DFT results

Crystal & Space group & System & experiment & Method & Result \\
\hline
orthorhombic GeS & Pnma & - & smallest direct gap 1.7 eV (single crystal, 20 K, photoreflectance) & GW (G0W0 from PBE) & calculated smallest direct gap 1.749 eV \\
Cd3SeTe2 & Cm & - & - & GGA-PBEsol & shortest center-to-vertex distance in the Se coordination polyhedron 2.642 Å; longest Se–neighbour distance in the first coordination sphere 2.675 Å \\
PdNiGeSi & Pmn21 & - & - & revPBE & N(E) within ~0.2 eV of E_F 0.331 states/eV per atom \\
Li2RhAlO4 & P-3m1 & - & - & SCAN & CBM effective mass 0.89 mₑ \\
Li2TaNbS6 & Pmc21 & - & - & GGA-PBE & atomic volume 21.0 Å3/atom \\
Ga2AsSb & R3m & +4.5% uniaxial strain along [0001] & - & r²SCAN & unit-cell parameter a 4.148 Å; unit cell dimension c 42.79 Å; density ρ 5.253 g cm⁻³; average nearest-neighbor distance 2.559 Å; shortest center-to-vertex distance in the Sb coordination polyhedron 2.611 Å; longest Sb–neighbour distance in the first coordination sphere 2.743 Å \\
cubic RbPbI3 & Pm-3m & - & - & GW (G0W0 from PBE) & calculated energy band gap 2.19 eV \\
La3NaAu2O6 & C2/m & - & - & revPBE & formation energy from the elements -2.29 eV per atom \\